First-principles data

* B1 LuN: PBE0 lattice constant a 4.758 Å [observed: a = 4.76 Å]
* Cu3Au-type Au$_{3}$Pd: GGA-PBEsol lattice constant a 4.027 Å
* alpha-V2O5 (Pmmn): vdW-DF3-opt2 lattice constant a 3.544 Å, lattice constant b 11.631 Å, lattice constant c 4.280 Å [observed: a = 11.512, b = 4.371, c = 3.564 Å (alpha, orthorhombic layered, Pmnm setting, X-ray diffraction, on the paper's own axes)]
* B2 GaRu (Pm$\bar{3}$m, no. 221): HSE lattice constant a 2.993 Å [observed: a = 3.01 Å (diffraction)]
* marcasite-type RuSb2 (Pnnm): vdW-DF2 lattice constant a 6.185 Å, lattice constant b 6.984 Å, lattice constant c 3.381 Å [observed: a = 5.951, b = 6.674, c = 3.179 Å (X-ray diffraction, on the paper's own axes)]
* L12 Al$_{3}$Li: rev-vdW-DF2 lattice constant a 4.020 Å [observed: a = 4.01 Å (δ' (L12))]
* ilmenite (TiFeO$_{3}$): LAK lattice constant a 5.134 Å, lattice constant c 13.846 Å [observed: a = 5.093, c = 14.055 Å (ilmenite)]
* Fe2P-type Pd$_{2}$Si: revPBE+D3 lattice constant a 6.450 Å, lattice constant c 3.396 Å [observed: a = 6.497 Å (Fe2P type (C22), Pd-rich limit)]
* cubic pyrochlore Re$_{2}$Cd$_{2}$O$_{7}$: LDA lattice constant a 10.135 Å [observed: a = 10.219 Å (cubic pyrochlore, X-ray diffraction)]
* rock-salt YSb (Fm-3m): revPBE+D3 lattice constant a 6.098 Å [observed: a = 6.165 Å (single crystal, 293 K, single-crystal X-ray diffraction)]
* alpha-Fe$_{2}$O$_{3}$: r2SCAN+D4 lattice constant a 4.997 Å, lattice constant c 13.718 Å [observed: a = 5.035, c = 13.824 Å (hematite, powder XRD Rietveld)]
* B2 MgAg (Pm-3m): optB86b-vdW lattice constant a 3.303 Å [observed: a = 3.311 Å (B2)]